With PET-OMat-S (machine-learned potential), we obtain for Cd3 Mg4 O7 in Imm2 (+1% uniaxial strain along [010]) an E_strain of 0.399 meV atom⁻¹ and a σ_uniaxial (tensile > 0) of 0.920 GPa.
With PBE, we obtain for O6 Pb1 Sn2 Sr1 in Amm2 (+3% uniaxial strain along [010], other dimensions held) a mean nearest-neighbour (NN) spacing of 2.194 Å, a minimum first-shell coordination distance d_min of Sn of 2.062 Å and a distance from Sn to its farthest first-shell neighbor of 2.179 Å.
With CHGNet 0.3.0 (machine-learned potential), we obtain for ordered Zr0.5Ti0.5O2 in I-4m2 (-3% uniaxial strain along [001]) an E_strain of 3.784 meV atom⁻¹ and a σ_uniaxial (tensile > 0) of -2.854 GPa.
With PBEsol, we obtain for AuCu3-type LaBi3 a mean atomic volume of 30.1 Å3/atom.
With PBEsol, we obtain for BaPI in Cc (+1.2% biaxial strain in the (100) plane) a unit-cell parameter a of 9.967 Å, a unit cell dimension b of 4.992 Å, a c of 9.526 Å, a ρ of 4.647 g/cc, a mean nearest-neighbour (NN) spacing of 2.850 Å and a minimum first-shell coordination distance d_min of Ba of 3.316 Å.
Calculations on Mn1 O4 W1 in Cmmm with PBEsol yield a mean atomic volume of 10.7 Å3/atom. In experiments on Mn1 O4 W1 (P2/c), the volume is 11.50 Å³/atom (diffraction).
Calculations on Au1 Co1 Cu1 In1 in F-43m (-3.6% biaxial strain in the (110) plane, other dimensions held) with PET-OMat-S (machine-learned potential) yield an E_strain of 41.44 meV atom⁻¹ and an avg. in-plane stress (+ = tension) of -13.62 GPa.
Calculations on Cd1 Mg1 Se6 Zn4 in C2 with PBE+D3 yield a m_h* (harmonic average over directions) of 0.262 m0.